compound  space group  case  method  remark  result  measured
(110)-oriented zinc blende CdS surface  F-43m, No. 216  12.4 Å thick layer  HSE06  -  calculated smallest direct gap 2.566 eV  bulk CdS (zincblende, F-43m): band gap = 2.4 eV (300 K, direct)
(110)-oriented NiCo2Fe3 surface  P4/mmm, No. 123  6.0 Å thick layer  EAM (force field)  -  surface energy 1.7 J/m²  -
Rh  -  (0001) film, approximately 11 Å thick, with Pd on the outermost Rh sites  MS2  -  density of states within about 0.2 eV of the Fermi level 1.851 states/eV per atom  -
Al2CuIr  P4/mmm, No. 123  -  PET-MAD-S 1.6 (machine-learned potential)  -  volume 13 Å³ per atom  -
cubic Hf3N4  I-43d  neutral Li interstitial, 28-atom cell, N-rich  r²SCAN  -  defect formation energy 4.1 eV  -
Ga4In2Sb3As3  P3m1, No. 156  neutral Ga(i) center, relative to the pure elements, supercell of 36 atoms  PET-MAD-S 1.6 (machine-learned potential)  -  defect formation energy 1.5 eV  -
Al3Cu2  I4/mmm, No. 139  -  PET-MAD-S 1.6 (machine-learned potential)  -  volume 14 Å³ per atom  -
(100)-oriented tetragonal rutile VO2 surface  -  9.1 Å thick layer  PBEsol  -  surface energy 0.7 J/m²  -
SnGeSSe  P21/m  sheet, 2 layers  rev-vdW-DF2  -  mean distance to the nearest neighbour 2.556 Å; height between the outermost atoms 19.52 Å; mean spacing of the layers 11.30 Å  -
NiFe5  Cmmm, No. 65  -  SevenNet-0 (machine-learned potential)  -  lowest optical phonon at the zone centre (negative if imaginary) 39.94 cm⁻¹  -
(0001)-oriented trigonal Te surface  -  17.9 Å thick layer  r²SCAN+rVV10  -  work function 5.2 eV  Te (P3121): work function = 4.8 eV (approximate value)
(100)-oriented LaSi2TaO8 surface  I-4m2, No. 119  6.9 Å thick layer  PBE  doubtful: it includes the strain energy of another functional's geometry  surface energy 0.4 J/m²  -
(11-20)-oriented Al2CaGe2 surface  P-3m1, No. 164  6.3 Å thick layer  PBE  -  work function 4.0 eV  -
MoWSe4  Cm, No. 8  sheet, layer number N = 1  PBE+D3(BJ)  -  electron affinity 3.7 eV  -
(010)-oriented Au2O3 surface  Fdd2, No. 43  12.8 Å thick layer  PBE  -  electron affinity 6.3 eV  -
WNbSe3Te  P3m1, No. 156  Bi(W) center, substitution level 1/4  MACE-MPA-0 (machine-learned potential)  doubtful: it includes the strain energy of another functional's geometry  substitution energy 2.8 eV  -
GaInSbAs  R3m, No. 160  Sn(In) center, substitution level 1/7  PBEsol  doubtful  density of states within about 0.4 eV of the Fermi level 0.179 states/eV per atom  -
InSc2  -  (10-10) film, approximately 9 Å thick, with Hf on the outermost Sc sites  revPBE  -  calculated band gap 0.0 eV  -
rock-salt HfN  Fm-3m  (001) surface, 11.2 Å film  PBEsol  -  mean distance to the nearest neighbour 2.207 Å; distance between the film's outermost nuclei 9.153 Å; shortest distance between two atoms 2.148 Å  -
GaSe  -  sheet  PBE  -  ionization potential 5.8 eV  -
PbSnO2  P4mm  sheet, 2 layers  LDA  doubtful  electron affinity 4.4 eV  -
TiO2-II  -  -  Buckingham (force field)  -  volume 10 Å³ per atom  TiO2 (P42/mnm): volume = 10.39 Å³/atom (diffraction)
BiSbOS2  -  sheet  r²SCAN  doubtful  electron affinity 3.0 eV  -
AlRuTi2  P4/mmm, No. 123  Ga(Al) center, doped with 25% gallium  PBEsol  doubtful: differences from other cells or methods may come from unequal k-meshes, smearings or other settings  lattice constant a 4.215 Å; lattice constant c 3.321 Å  -